{"compound": "Li₃HTeO₄", "space_group": "#11", "system": "substitutional Cu on the Li site (site 1 of 2), 1/12 substitution", "method": "DSH+SOC", "calculated widest gap near the Fermi level [eV]": 5.571, "calculated gap between filled and empty levels [eV]": 5.571}
{"compound": "ScAlTiO₅", "space_group": "#36", "method": "DD-RSH-CAM", "calculated widest gap near the Fermi level [eV]": 6.840, "calculated gap between filled and empty levels [eV]": 6.840}
{"compound": "In3Se2S", "space_group": "C2/m", "system": "neutral S-on-Se antisite (site 2 of 2), 36-atom cell", "method": "HSE06+D3(BJ)", "calculated widest gap near the Fermi level [eV]": 1.848, "calculated gap between filled and empty levels [eV]": 1.848}
{"compound": "Na2Ga2GeS6", "space_group": "Fdd2", "system": "neutral Na interstitial, 44-atom cell", "experiment": "undoped Na2Ga2GeS6 (orthorhombic, Fdd2): band gap 3.29 eV", "method": "r2SCAN meta-GGA", "calculated widest gap near the Fermi level [eV]": 2.266, "calculated gap between filled and empty levels [eV]": 0.519}
{"compound": "alpha-GeTe", "space_group": "R3m", "system": "Cr substituting for Ge, 3.7% Cr", "experiment": "undoped GeTe (distorted rock salt, R3m): band gap 0.6 eV", "method": "HSE06 hybrid DFT", "remark": "doubtful: the k-mesh, or the interpolation on it, may be too coarse", "calculated widest gap near the Fermi level [eV]": 0.618, "calculated gap between filled and empty levels [eV]": 0.618}
{"compound": "MgY₂HfO₆", "space_group": "#146", "system": "substitutional P on the O site (site 1 of 2), 1/24 substitution", "method": "HSE06 hybrid DFT", "calculated widest gap near the Fermi level [eV]": 2.544, "calculated gap between filled and empty levels [eV]": 1.966, "net spin moment of the cell [μB]": 1, "largest spin moment on one atom [μB]": 0.409}
{"compound": "K₂TiAs₂", "space_group": "#72", "system": "substitutional Nb on the Ti site, 1/6 substitution", "method": "TASK", "remark": "doubtful", "calculated widest gap near the Fermi level [eV]": 0.385}
{"compound": "Cd₃Zn₆Se₃AsTe₅", "space_group": "#1", "system": "closely spaced dopants", "method": "DFT (PBEsol)", "calculated widest gap near the Fermi level [eV]": 0.549, "calculated gap between filled and empty levels [eV]": 0.000}
{"compound": "triclinic bismuth tantalate", "system": "substitutional Lu on the Bi site (site 2 of 2), 1/4 substitution", "experiment": "undoped BiTaO4 (P-1): band gap 3.06 eV (powder, UV-vis diffuse reflectance)", "method": "RS-DDH+SOC", "calculated widest gap near the Fermi level [eV]": 4.207, "calculated gap between filled and empty levels [eV]": 4.207}
{"compound": "InGa₂AlAs₄", "space_group": "#38", "system": "substitutional Zn on the Al site, 1/4 substitution", "method": "AK13", "calculated widest gap near the Fermi level [eV]": 1.297, "calculated gap between filled and empty levels [eV]": 0.000}
{"compound": "Mo₄S₅Te₃", "space_group": "#6", "method": "r2SCAN50", "remark": "doubtful: the cells may be in different spin or electronic states, so their differences needn't come from the stated change", "calculated widest gap near the Fermi level [eV]": 2.542, "calculated gap between filled and empty levels [eV]": 2.542}
{"compound": "tetragonal silicon disulfide", "method": "DFT-LDA", "calculated widest gap near the Fermi level [eV]": 2.981, "calculated gap between filled and empty levels [eV]": 2.981}